Calculated properties

LiC2N2Br (space group C2/m) / PET-MAD-S 1.6 (machine-learned potential) (remark: without LO-TO splitting) / highest-frequency Γ mode without LO–TO splitting 2209 cm-1
LuSb2O4Cl (space group P4/mmm, No. 123), under biaxial strain of +1.6% in the (100) plane / r2SCAN+D3(BJ) (remark: without LO-TO splitting) / highest-frequency Γ mode without LO–TO splitting 575 cm-1
Sn3GeS2Se6 (space group P3m1, No. 156), uniaxial strain ε = +1.2% along [1-100] / SevenNet-0+D3(BJ) (machine-learned potential) (remark: without LO-TO splitting) / highest-frequency Γ mode without LO–TO splitting 275 cm-1
CdTlAsSe (space group R3m, No. 160) / PET-OMat-S+D3(BJ) (machine-learned potential) (remark: without LO-TO splitting) / highest-frequency Γ mode without LO–TO splitting 189 cm-1
LaNaOTe (space group P4/nmm, No. 129) / HSE06 (remark: without LO-TO splitting) / highest-frequency Γ mode without LO–TO splitting 432 cm-1
La5YO9 (space group P31m, No. 157) / PBEsol (remark: without LO-TO splitting) / highest-frequency Γ mode without LO–TO splitting 521 cm-1
LiVTe2 (space group P63/mmc, No. 194) / PBEsol (remark: without LO-TO splitting) / highest-frequency Γ mode without LO–TO splitting 348 cm-1
GeHfO3 (space group R3m, No. 160) / PBEsol (remark: without LO-TO splitting) / highest-frequency Γ mode without LO–TO splitting 655 cm-1
monoclinic NO2, external pressure of 2 GPa / PBEsol+D3 (remark: without LO-TO splitting) / highest-frequency Γ mode without LO–TO splitting 1775 cm-1 [experiment: NO2 (Im-3) at ambient pressure: highest zone-centre phonon 1724 cm⁻¹ (Raman)]
CoNiCu (space group P3m1) / MACE-MPA-0 (machine-learned potential) (remark: without LO-TO splitting) / highest-frequency Γ mode without LO–TO splitting 245 cm-1
BaSbO3 (space group R-3, No. 148) / HSE06 (remark: without LO-TO splitting) / highest-frequency Γ mode without LO–TO splitting 646 cm-1 [experiment: BaSbO3 (breathing-distorted cubic perovskite, Fm-3m): highest zone-centre phonon 672 cm⁻¹ (powder, Raman scattering)]
C54 TiGe2, uniaxial strain ε = -0.5% along [001] / LDA (remark: without LO-TO splitting) / highest-frequency Γ mode without LO–TO splitting 329 cm-1
In3Al2P2Sb3 (space group R3m, No. 160) / SevenNet-0+D3(BJ) (machine-learned potential) (remark: without LO-TO splitting) / highest-frequency Γ mode without LO–TO splitting 416 cm-1
Ca2SnGeTe4 (space group P2/m, No. 10) / B3LYP (remark: without LO-TO splitting) / highest-frequency Γ mode without LO–TO splitting 182 cm-1
MgAgCl3 (space group R-3), +1.5% biaxial strain in the (0001) plane / r²SCAN (remark: without LO-TO splitting) / highest-frequency Γ mode without LO–TO splitting 281 cm-1
Cs2LiRhF6 (space group P-3m1, No. 164) / PET-MAD-S 1.6 (machine-learned potential) (remark: without LO-TO splitting) / highest-frequency Γ mode without LO–TO splitting 542 cm-1
Zr2CuAs4 (space group P-4m2, No. 115) / HISS (remark: without LO-TO splitting) / highest-frequency Γ mode without LO–TO splitting 236 cm-1
ScMg3AlO6 (space group R3m, No. 160) / PBEsol (remark: without LO-TO splitting) / highest-frequency Γ mode without LO–TO splitting 736 cm-1
NbZr2C (space group Cmcm, No. 63) / HSE06 (remark: without LO-TO splitting) / highest-frequency Γ mode without LO–TO splitting 513 cm-1
CsAcSe2 (space group P63/mmc, No. 194), under biaxial strain of +1.6% in the (11-20) plane / r²SCAN (remark: without LO-TO splitting) / highest-frequency Γ mode without LO–TO splitting 166 cm-1
CsGeSbI6 (space group P312, No. 149) / HSE06 (remark: without LO-TO splitting) / highest-frequency Γ mode without LO–TO splitting 163 cm-1
TiSn3Se8 (space group P2/m, No. 10), uniaxial strain ε = +1.2% along [100] / r2SCAN+D3(BJ) (remark: without LO-TO splitting) / highest-frequency Γ mode without LO–TO splitting 274 cm-1
Li2AuCl (space group Fm-3m, No. 225) / LDA (remark: without LO-TO splitting) / highest-frequency Γ mode without LO–TO splitting 253 cm-1
TiMoS3Se (space group P3m1, No. 156) / r2SCAN+D3(BJ) (remark: without LO-TO splitting) / highest-frequency Γ mode without LO–TO splitting 428 cm-1